EAM (force field) gives cubic W$_6$PtAg (space group Pm$\bar{3}$, no. 200) a lowest zone-centre optic mode frequency (negative when imaginary) of 105.3 cm⁻¹.
r2SCAN+rVV10 predicts that rhombohedral ordered RuGe$_{0.25}$Si$_{0.75}$ (space group R3, no. 146) (remark: doubtful: the gap is so narrow that the bands may be inverted) has a conduction-band effective mass of 1.20 mₑ.
GGA-PBEsol predicts that orthorhombic HfTa$_3$Si$_8$ (space group Amm2, no. 38) (remark: doubtful: it includes the strain energy of another functional's geometry) has a heat of formation of -0.42 eV atom⁻¹.
PET-OMat-S (machine-learned potential) gives cubic TlSe (space group Pm$\bar{3}$m, no. 221) a mean atomic volume of 26.7 Å^3/atom. Measurements on TlSe (I4/mcm) find a volume of 28.02 Å³/atom (diffraction).
SevenNet-l3i5 (machine-learned potential) predicts that CuAu-I ordered In$_{0.5}$Ga$_{0.5}$As has a mean atomic volume of 26.7 Å^3/atom.
SevenNet-l3i5 (machine-learned potential) gives rhombohedral ordered Cd$_{0.5}$Zn$_{0.5}$Se (space group R3m, no. 160) (+4.5% biaxial strain in the (0001) plane) a lowest zone-centre optic mode frequency (negative when imaginary) of 44.92 cm⁻¹.
PET-OMat-S (machine-learned potential) gives BaZrGa6 (space group P4/mmm) a heat of formation of -0.25 eV atom⁻¹.
SCAN gives V2IrNiSi2 (space group R3m) (on the lattice of V2CoNiSi2) an electronic density of states near the Fermi level (within about 0.2 eV) of 0.579 states/eV per atom, a spin polarisation near the Fermi level of 95.52 % and a maximum site-projected spin moment of 0.907 μ_B.
RPBE predicts that L12 PdCu$_3$ has a lowest zone-centre optic mode frequency (negative when imaginary) of 144.5 cm⁻¹.
DFT-LDA predicts that cubic MoOS (space group F$\bar{4}$3m, no. 216) has a maximum site-projected spin moment of 1.615 μ_B.
HSE06@PBE predicts that tetragonal YBiAl$_2$O$_6$ (space group I$\bar{4}$2m, no. 121) has a calculated min. direct gap of 3.982 eV.
PBEsol+D3 predicts that perovskite caesium cadmium fluoride has a mean atomic volume of 17.6 Å^3/atom.
GGA-PBEsol gives rhombohedral Ge$_2$Si$_2$C (space group R3m, no. 160) (-3% biaxial strain in the (0001) plane) a lattice strain perpendicular to the (0001) planes of 1.943 %.
GGA-PBEsol gives hexagonal MgS (space group P6$_3$mc, no. 186) (+3% biaxial strain in the (0001) plane, other dimensions held) an avg. NN distance r$_{NN}$ of 2.482 Å, a d$_{min}$(Mg–first shell) of 2.474 Å and a largest Mg–ligand distance in the first coordination shell of 2.502 Å.
GGA-PBEsol predicts that Ti4C3N (space group R-3m) (+1.5% biaxial strain in the (0001) plane, other dimensions held) has an electronic density of states near the Fermi level (within about 0.2 eV) of 0.201 states/eV per atom, a ΔE vs. the undeformed cell of 9.179 meV atom⁻¹ and a mean in-plane stress σ$_∥$ (positive = tensile) of 9.680 GPa.
HSE06@PBE predicts that rhombohedral ordered MgS$_{0.5}$Se$_{0.5}$ (space group R$\bar{3}$m, no. 166) (-2.4% biaxial strain in the (11-20) plane) has a calculated bandgap energy of 2.80 eV.